Compound  Symmetry  System  Functional  Remark  Result  lab value
Tl2TcI6  Fm-3m  -  r2SCAN+rVV10  -  energy of formation -0.45 eV per atom  -
LaRe4P12  Im-3  -  r²SCAN  -  volume 16.4 Å³ per atom  -
CsReO2F4  Cm  -  HSE  -  computed band gap 4.86 eV  -
NaF2  C2/m  -  r2SCAN+rVV10  -  net moment 0.00 μB per atom  -
BaCrSe2  Pmmn  -  r²SCAN  the magnetic order is undecided  largest atomic moment 3.49 μB; magnetisation 0.42 T; size of the spin polarisation at Fermi level 100 %; lead of parallel spins over the best other order 1 meV per magnetic atom  -
ZrCuZn  Imma  -  r²SCAN  -  net moment 0.43 μB per atom  -
Pb4SnSe5  R-3m  -  r2SCAN+rVV10  -  density 7.81 g/cm³; energy above competing phases 10 meV/atom; cohesive energy 3.56 eV/atom  -
Li4Sr3Si2N6  C2/m  -  r²SCAN  -  density 3.91 g/cm³; energy above competing phases -17 meV/atom; cohesive energy 4.39 eV/atom  -
Cs2TlBiBr6  Fm-3m  -  HSE  -  computed band gap 2.12 eV  -
YTiS3  Cmcm  -  r²SCAN  -  largest atomic moment 0.69 μB; magnetisation 0.00 T; lead of parallel spins over the best other order -10 meV per magnetic atom  -
Hg9Te  P21  -  r²SCAN  -  spin polarisation of the current, negative for the minority spin 0.0 %  -
Ba7Gd2O10  R-3m  -  r²SCAN  -  largest atomic moment 6.86 μB; magnetisation 0.00 T; lead of parallel spins over the best other order -3 meV per magnetic atom  -
Lu2ZnTiO6  P21/c  -  r2SCANh  -  volume 11.0 Å³ per atom  -
Ba2SiP4  I-42d  -  r²SCAN  -  density 3.88 g/cm³; energy above competing phases -26 meV/atom; cohesive energy 4.14 eV/atom  -
La5Mg4Al  R-3m  -  r²SCAN  -  density 4.45 g/cm³; energy above competing phases 14 meV/atom; cohesive energy 3.19 eV/atom; states at Fermi level 0.92 per eV per atom  -
rock-salt NbC  Fm-3m  compare: mixture  RPBE  -  volume in RPBE 11.42 Å³ per atom; formation energy in RPBE -0.504 eV per atom  volume = 11.16 Å³/atom (diffraction), formation enthalpy = -33.4 kcal/mol (298 K)